First-principles data

Cl4 Pb1 Sr1 (space group #166), [11-20] axis strained by +4.5%, remaining dimensions unchanged by PBE → calculated E_gap 4.04 eV
Al1 B3 N4 (space group #44) by PET-MAD-S 1.6+D3(BJ) (machine-learned potential) → formation energy -0.99 eV per atom
rocksalt GeS (space group #225), P = 2.5 GPa by PET-OMat-S (machine-learned potential) → mean atomic volume 19.4 Å3/atom [lab value: GeS (Pnma) at ambient pressure: volume 20.48 Å³/atom (diffraction)]
Nb2 S3 Se1 (space group #156) by optB86b-vdW (remark: doubtful: it includes the strain energy of another functional's geometry) → formation energy -1.10 eV per atom
Ag1 Li1 Nb1 O6 Ta1 (space group #146) by SevenNet-l3i5 (machine-learned potential) → modulus of rigidity (Hill average) 34.89 GPa, Hill-averaged Young's modulus 93.68 GPa, single-crystal elastic constant C11 159.7 GPa, single-crystal elastic constant C12 67.52 GPa, single-crystal elastic constant C13 64.81 GPa, single-crystal elastic constant C33 179.0 GPa
Mo1 Nb1 S8 W2 (space group #156) by GFN1-xTB (tight binding) → mean atomic volume 17.0 Å3/atom
In3 P2 Sb1 (space group #9) by MACE-MPA-0+D3(BJ) (machine-learned potential) → Debye temperature from elastic constants 230.6 K
Fe1 Mn1 P2 (space group #8) by AM05 (remark: doubtful: it includes the strain energy of another functional's geometry) → relative energy vs. Pmn21 ordering 3.591 meV/atom
Cl1 Cu2 I1 (space group #166) by RPBE → mean atomic volume 21.9 Å3/atom
Au1 Ni7 (space group #123), biaxially strained by -4.5% in the (001) plane by PBE → mean atomic volume 11.4 Å3/atom
Ni1 Si2 Zr1 (space group #31), -1.5% strain applied along the [001] axis by PBE → unit-cell parameter a 3.890 Å, b 5.747 Å, c 5.150 Å, density 5.945 g/cm³, nearest-neighbor distance averaged over all atoms 2.465 Å, shortest Ni–neighbor distance in the first coordination shell 2.377 Å
Mo1 S2 Se2 W1 (space group #187) by PBE+D3(BJ) → hole eff. mass (directional harmonic avg.) 0.750 m_0, modulus of rigidity (Hill average) 46.41 GPa, Hill-averaged Young's modulus 111.0 GPa, single-crystal elastic constant C11 218.6 GPa, single-crystal elastic constant C12 45.44 GPa